With AM05, we obtain for SrBiNO₂ (space group No. 140) (P = 7.5 GPa) a theoretical energy gap of 0.0 eV.

Calculations on BiAlO₃ (space group No. 160) (in the BiScO₃ lattice) with r2SCAN yield a theoretical energy gap of 3.5 eV.

Calculations on zinc-blende CdSe (space group F-43m) (-0.5% uniaxial strain along [110]) with PBE yield a theoretical energy gap of 0.5 eV. When unstrained CdSe (zincblende, F-43m) is measured, the band gap is 1.7 eV (300 K).

With LDA+SOC, we obtain for WSSe (space group No. 187) ((0001) plane strained biaxially by -3%, remaining dimensions unchanged) a theoretical energy gap of 0.6 eV. In experiments on WSSe (P3m1), the optical gap is 1.84 eV (film, 1 layer, photoluminescence band centre).

Calculations on dicopper sulfide (space group No. 166) with HSE06 yield a theoretical energy gap of 1.9 eV. As measured, Cu2S (chalcocite, P21/c) has a band gap of 1.2 eV (direct).

Calculations on ZrCo6Si2Ge4 (space group P-6m2) with LDA yield a theoretical energy gap of 0.0 eV.

With HSE06@PBE, we obtain for LaY₃O₆ (space group No. 146) ((0001) plane strained biaxially by -0.5%) a theoretical energy gap of 6.0 eV.

Calculations on MgS (space group F-43m) (+1.5% uniaxial strain along [111], other dimensions held) with WC yield a theoretical energy gap of 3.2 eV.

Calculations on Mg₂HfZrO₆ (space group No. 225) with PBEsol yield a theoretical energy gap of 0.8 eV.

Calculations on cubic boron monophosphide ((111) plane strained biaxially by -4.5%, remaining dimensions unchanged) with r2SCAN yield a theoretical energy gap of 0.9 eV. Experiment gives unstrained BP (F-43m) a band gap of 2.0 eV (298 K).

With r2SCAN, we obtain for Cs₂NaBiI₆ (space group No. 139) a theoretical energy gap of 2.5 eV.

With HSE06@PBE, we obtain for Na₃LiBrCl₃ (space group No. 44) a theoretical energy gap of 5.6 eV.